Calculated properties

compound; space group; system; method; result; experimental value
rock-salt SrS; -; -; DFT-PBEsol; calculated lowest direct band-gap energy E_dir 2.861 eV; smallest direct gap = 4.83 eV (NaCl structure, 2 K, at X)
cubic Al3BP4; P-43m, no. 215; -; SevenNet-l3i5 (machine-learned potential); "polycrystalline shear wave velocity 4.371 km/s; elastic-constant Debye temperature TD 557.9 K"; -
HfTiGe2Si2; F222; Sn substituting for Si, 12.5% Sn; DFT-PBE; "lattice parameter a 5.099 Å; cell parameter along the b axis 8.726 Å; unit cell dimension c 8.960 Å; avg. dopant–NN distance (10 neighbors) 2.907 Å; relative change in volume per atom 2.796 %"; -
orthorhombic ordered In0.2Ga0.8As; Imm2, no. 44; (100)-oriented surface, 8.3 Å film; hybrid DFT (HSE06); E_vac − E_CBM 3.66 eV; -
BaTlSiH; P3m1; (11-20) surface, 6.8 Å film; HSE06@PBE; calculated lowest direct band-gap energy E_dir 0.923 eV; -
CoNiSi4; R-3m; -; DFT-PBE; density of electronic states g(E) within roughly 0.4 eV on either side of the Fermi level 0.179 states/eV per atom; -
trigonal Sn3Si5Ge4; P31m, no. 157; -; DFT-PBEsol; cell volume per atom 24.4 A^3/atom; -
Li4H3O3Cl; P21/m; -; DFT-PBE; cell volume per atom 11.4 A^3/atom; -
Ba3SrAl2Nb2O12; I4mm; -; SevenNet-l3i5 (machine-learned potential); ΔEf -2.84 eV per atom; -
rhombohedral MoS2; -; 2D form, 5 layers; PBE+D3(BJ); hole effective mass (harmonic mean over directions) 0.687 m_e; -
trigonal Zn6S5Se; P3m1, no. 156; neutral vacant Zn site (site 4 of 6), 36-atom cell; DFT-PBEsol; "total spin magnetic moment of the cell 0.000 Bohr magnetons; maximum site-projected spin moment 0.000 Bohr magnetons"; -
rhombohedral Sb2SeTe2; R3m, no. 160; -; DFT (LDA); calculated band gap Eg 0.18 eV; Sb2SeTe2 (alloy, R-3m): band gap = 0.38 eV (4.2 K, infrared transmission)